Calculated properties

[DFT (PBEsol)] Ge₅Si [P3̄m1], -1% (0001) biaxial strain: volume per atom = 22.1 Å^3/atom
[PET-OMat-S (machine-learned potential)] spinel MnIn₂O₄, -0.75% (001) biaxial strain: volume per atom = 13.7 Å^3/atom
[PW91] MgSiN2 [P3m1], at 12 GPa: volume per atom = 10.5 Å^3/atom
[DFT (PBEsol)] ScAlP₂ [P3m1]: volume per atom = 22.9 Å^3/atom
[MACE-MPA-0+D3(BJ) (machine-learned potential)] ordered W₀.₅Mo₀.₅S₁.₅Se₀.₅ [P3m1]: volume per atom = 18.4 Å^3/atom
[DFT-LDA] NbReS₂Se₂ [P3m1]: volume per atom = 18.8 Å^3/atom
[MACE-MPA-0 (machine-learned potential)] LaGe [Cmcm]: volume per atom = 29.2 Å^3/atom
[PET-MAD-S 1.6 (machine-learned potential)] Cs₂SiTe₄ [P1̄]: volume per atom = 44.7 Å^3/atom
[DFT (PBE)] Si2CGe [Cm], +1% uniaxial strain along [100]: volume per atom = 15.0 Å^3/atom
[DFT (PBEsol)] Si3CSn2 [P3m1], +1.5% biaxial strain in the (0001) plane: volume per atom = 21.1 Å^3/atom
[rigid-ion Morse (force field)] SrCu₂O₂ [I4₁/amd] (remark: doubtful: it relaxed to a cell whose proportions differ from the given one's by over 8%): volume per atom = 13.7 Å^3/atom
[DFT (PBEsol)] MgAg₂In [Fm3̄m]: volume per atom = 18.5 Å^3/atom
[DFT (PBE)] ordered Sc₀.₈Al₀.₂N [I4/mmm], uniaxial [100] strain of +1%: volume per atom = 11.1 Å^3/atom
[PET-OMat-S (machine-learned potential)] CO₂ [P3₁21], under 5 GPa: volume per atom = 7.2 Å^3/atom [experiment: CO2 (Pa-3) at ambient pressure: volume 14.82 Å³/atom (150 K, diffraction)]
[GFN1-xTB (tight binding)] ordered W₀.₇₅Mo₀.₂₅SSe [P3m1]: volume per atom = 18.0 Å^3/atom
[DFT-LDA] PtInAl [F-43m]: volume per atom = 19.1 Å^3/atom
[DFT (PBEsol)] Ba2Cu2PSb [P-6m2], +1% biaxial strain in the (0001) plane: volume per atom = 25.9 Å^3/atom
[DFT (PBEsol)] Nb₂Te₅ [Cmmm]: volume per atom = 34.1 Å^3/atom
[PBE+D4] ordered Ga₀.₈Al₀.₂P₀.₄As₀.₆ [R3m]: volume per atom = 21.8 Å^3/atom
[DFT (PBEsol)] ordered W₀.₅Mo₀.₅ [R3̄m], under 9 GPa: volume per atom = 15.4 Å^3/atom
[PET-MAD-S 1.6 (machine-learned potential)] LaIr₃Si₂ [P6/mmm], under 5 GPa: volume per atom = 16.4 Å^3/atom
[PET-OMAD-S (machine-learned potential)] ordered Hg₀.₈Mg₀.₂Se₀.₂Te₀.₈ [R3m]: volume per atom = 33.2 Å^3/atom
[DFT (PBE)] ordered Hg₀.₅Zn₀.₅S₀.₅Te₀.₅ [R3m], under 6 GPa: volume per atom = 25.3 Å^3/atom
[DFT (PBEsol)] ordered RuGe₀.₅Si₀.₅ [Pmn2₁], +1% (001) biaxial strain: volume per atom = 14.0 Å^3/atom